EuGe2-type BaSi2: theory against experiment

Lattice constant a: calculated: PBEsol 4.047 Å; PBE 4.071 Å; r2SCAN 4.057 Å | measured: 4.061 Å (polycrystal, powder XRD); 4.047 Å (high-pressure form, EuGe2 type, X-ray diffraction)
Lattice constant c: calculated: PBE 5.343 Å; PBEsol 5.206 Å; r2SCAN 5.378 Å | measured: 5.33 Å (high-pressure form, EuGe2 type, X-ray diffraction); 5.293 Å (polycrystal, powder XRD); 5.347 Å (polycrystal, powder XRD)